Calculated properties

AgGaSn<sub>2</sub> [P4/mmm, No. 123] | HSE06 hybrid DFT (remark: doubtful: it includes the strain energy of another functional's geometry) | ΔE<sub>f</sub> 0.11 eV per atom
CaTiPt2Ge [I-4m2] | GGA-PBEsol | basal-plane resistivity scaling figure of merit (ρ<sub>0λ</sub>) 14.60 10⁻¹⁶ Ω m² | ρλ along the c-axis 17.03 10⁻¹⁶ Ω m² | Hill-averaged Poisson ratio 0.379 | v<sub>L</sub> (polycrystal) 4.179 km/s | shear sound speed (polycrystalline) 1.843 km/s | elastic-constant Debye temperature T<sub>D</sub> 233.6 K
ordered In<sub>0.5</sub>Al<sub>0.5</sub>P [P3m1, No. 156] | GFN1-xTB (tight binding) (remark: without LO-TO splitting) | top zone-centre optical mode 372 cm^-1
Sr2CaPd3Si6 [C2/m] | HSE06 hybrid DFT | volume per atom 20.3 Å3/atom
AgIrS2 [R-3m] | GGA-PBEsol | volume per atom 19.2 Å3/atom
ordered Cd<sub>0.8</sub>Mg<sub>0.2</sub>S<sub>0.8</sub>Te<sub>0.2</sub> [I-4m2, No. 119] | GGA-PBEsol (remark: doubtful) | reciprocal of the direction-averaged inverse hole effective mass 0.553 m_e
Sb4O2S2TeSe [Cm] | HSE06+D3(BJ) | theoretical energy band gap 0.97 eV
LiLa2NbO6 [R3] | TASK (remark: doubtful) | electron effective mass m* 2.32 m_e
CsLi<sub>2</sub>BiBr<sub>6</sub> [R-3, No. 148], under biaxial strain of +1% in the (10-10) plane, other dimensions fixed | r2SCAN meta-GGA | strain-induced change in total energy 0.641 meV/atom | mean biaxial stress (tension positive) 0.268 GPa
AgIn<sub>3</sub>Sb<sub>2</sub>Te<sub>2</sub> [P-4m2, No. 115] | SevenNet-0 (machine-learned potential) | ΔE<sub>f</sub> -0.21 eV per atom
wurtzite magnesium selenide, +0.75% equibiaxial strain in (11-20) | r2SCAN meta-GGA | strain-induced change in total energy 0.676 meV/atom | mean biaxial stress (tension positive) 0.554 GPa
calcium silicon nitride [I-42d, No. 122] | PET-OMAD-S (machine-learned potential) | volume per atom 11.9 Å3/atom; vs measured: CaSiN2 (Pbca): volume = 12.11 Å³/atom (150 K, diffraction)
Rh<sub>2</sub>Ni<sub>3</sub> [Immm, No. 71] | optB88-vdW | net magnetic moment μ 0.42 Bohr magnetons per atom
ordered Sc<sub>2</sub>Hf<sub>0.5</sub>Ti<sub>0.5</sub>Ir<sub>3</sub> [C2/m, No. 12] | r2SCAN+SOC | electronic density of states near the Fermi level (within about 0.4 eV) 0.447 states/eV per atom
CrTiSi<sub>3</sub>C<sub>5</sub> [P3m1, No. 156], +1% equibiaxial strain in (0001) | r2SCAN+rVV10 | max. atomic spin moment m<sub>s</sub> 1.822 μ_B | strain-induced change in total energy 3.149 meV/atom | mean biaxial stress (tension positive) 4.494 GPa
YAlPAs [Cc, No. 9] | HSE06 hybrid DFT | ΔE<sub>f</sub> -1.03 eV per atom
Ag<sub>5</sub>Y [P4/mmm, No. 123], at the lattice parameters of Mg<sub>5</sub>Y | r2SCAN meta-GGA | theoretical energy band gap 0.00 eV
SrPd<sub>3</sub>Au<sub>2</sub> [Cmmm, No. 65] | GGA-PBEsol (remark: doubtful: the average over energy may be far from the value at the Fermi level itself, and can even change the other way) | electronic density of states near the Fermi level (within about 0.4 eV) 0.602 states/eV per atom
TaRuRhAl [I-4m2, No. 119] | GGA-PBEsol | orientation-averaged ρλ product 14.72 10⁻¹⁶ Ω m² | basal-plane resistivity scaling figure of merit (ρ<sub>0λ</sub>) 86.44 10⁻¹⁶ Ω m² | ρλ along the c-axis 5.536 10⁻¹⁶ Ω m² | Hill-averaged Poisson ratio 0.319 | v<sub>L</sub> (polycrystal) 5.699 km/s | shear sound speed (polycrystalline) 2.939 km/s
silver cyanide [R3m, No. 160] | PET-MAD-S 1.6+D3(BJ) (machine-learned potential) (remark: doubtful: it relaxed to a cell whose proportions differ from the given one's by over 8%) | lowest optical phonon frequency at Γ (imaginary shown as negative) 143.3 cm^-1
Pt<sub>2</sub>CuZn [P4/mmm, No. 123] | GGA-PBEsol | orientation-averaged ρλ product 9.574 10⁻¹⁶ Ω m² | basal-plane resistivity scaling figure of merit (ρ<sub>0λ</sub>) 9.886 10⁻¹⁶ Ω m² | ρλ along the c-axis 9.005 10⁻¹⁶ Ω m² | Hill-averaged Poisson ratio 0.356 | v<sub>L</sub> (polycrystal) 4.386 km/s | shear sound speed (polycrystalline) 2.074 km/s
CaCd3O4 [Pm-3m] | WC | electronic density of states near the Fermi level (within about 0.2 eV) 0.110 states/eV per atom
Rb<sub>2</sub>NbSeBr<sub>3</sub>F<sub>2</sub> [Fmm2, No. 42] | GGA-PBEsol | ΔE<sub>f</sub> -1.89 eV per atom
Ta<sub>6</sub>CuSn [Pm-3, No. 200] | SevenNet-0 (machine-learned potential) | v<sub>L</sub> (polycrystal) 4.335 km/s | shear sound speed (polycrystalline) 1.926 km/s | elastic-constant Debye temperature T<sub>D</sub> 246.9 K